DFT results

1. Ga2TeSe (Pm): optB88-vdW volume 28.4 Å³ per atom
2. SrCaMgAsSb (Cmc21): LDA (remark: doubtful: it includes the strain energy of another functional's geometry) formation energy -1.05 eV per atom
3. D022 Al3V (I4/mmm): PBEsol density of states within about 0.2 eV of the Fermi level 0.251 states/eV per atom, mean Fermi velocity 2.009 10⁵ m/s
4. HgCd3Sb4As3P (R3m): HSE06 density of states within about 0.4 eV of the Fermi level 0.341 states/eV per atom, energy of mixing from Cd3HgSb4As4 and Cd3HgSb4P4 in the R3m structure 3.571 meV/atom
5. OsCa2O6 (P-3): SevenNet-l3i5+D3(BJ) (machine-learned potential) volume 12.1 Å³ per atom
6. AlGa3As3N (R3m): HSE06 computed band gap 0.00 eV
7. β-SrGeP2O8: HSE06 volume 12.3 Å³ per atom [measured: SrGeP2O8 (C2/c): volume 12.17 Å³/atom (293 K, diffraction)]
8. ZnHf2N (R-3m), biaxially strained by +1.2% in the (0001) plane: r²SCAN (remark: without LO-TO splitting) highest zone-center phonon frequency 515 cm⁻¹
9. Cu, biaxially strained by +0.5% in the (110) plane: EAM (force field) energy relative to the unstrained cell 0.430 meV/atom, mean in-plane stress, positive in tension 1.163 GPa
10. LuBiO3 (R3c): HSE06 computed smallest direct gap 4.446 eV
11. CoRuMgSi (F-43m), keeping the MgRuRhSi lattice: SCAN computed band gap 0.00 eV
12. Ba4LiB3N6 (Im-3m): SevenNet-l3i5 (machine-learned potential) volume 17.8 Å³ per atom
13. PbBaF6 (R-3m): r²SCAN lowest optical phonon at the zone centre (negative if imaginary) -63.77 cm⁻¹, mean electronic relative permittivity 2.502, long-wavelength refractive index (mean over directions) 1.582, birefringence (extraordinary less ordinary index) 0.058
14. SnGe (P-6m2): PET-OMat-S (machine-learned potential) lowest optical phonon at the zone centre (negative if imaginary) 32.35 cm⁻¹
15. Cs4AuCuAs2 (C2/m): r²SCAN+rVV10 formation energy -0.54 eV per atom
16. AlZr2Cd (P4/mmm): LDA elastic constant C13 93.62 GPa, elastic constant C33 153.2 GPa, elastic constant C44 89.45 GPa, Poisson's ratio (Hill average) 0.318, longitudinal speed of sound in a polycrystal 4.968 km/s, transverse speed of sound in a polycrystal 2.569 km/s
17. Sn4YSr (I-4m2): r²SCAN mean distance to the nearest neighbour 3.030 Å, lattice constant a 4.352 Å, lattice constant c 19.40 Å, mean distance from the Sn site to its 3 nearest neighbours 2.900 Å
18. VTaN2 (Pmn2_1): HSE06 computed band gap 0.00 eV
19. Al3PdCa3Ge2 (P-62m): MACE-MPA-0 (machine-learned potential) bulk modulus 64 GPa
20. wurtzite InAs: r²SCAN lattice constant a 4.310 Å, lattice constant c 7.083 Å, density 5.529 g/cm³, mean distance to the nearest neighbour 2.643 Å, shortest distance from As to its first shell of neighbours 2.643 Å, longest distance from As to its first shell of neighbours 2.652 Å [measured: a = 4.274 Å (wurtzite); InAs (F-43m): density 5.68 g/cm³ (300 K)]
21. Al3InPAsSb2 (Amm2), on the lattice of Al3GaPAsSb2: r²SCAN lowest optical phonon at the zone centre (negative if imaginary) 50.09 cm⁻¹
22. KMg4Bi3 (P4/mmm): r²SCAN volume 32.1 Å³ per atom
23. PdScSi (P6_3/mmc): r²SCAN (remark: doubtful) density of states within about 0.2 eV of the Fermi level 0.485 states/eV per atom
24. Ag4Rh (I4/m), uniaxial strain ∥ [001]: -2.4%: PET-OMat-S (machine-learned potential) energy relative to the unstrained cell 1.612 meV/atom, uniaxial stress, positive in tension -1.176 GPa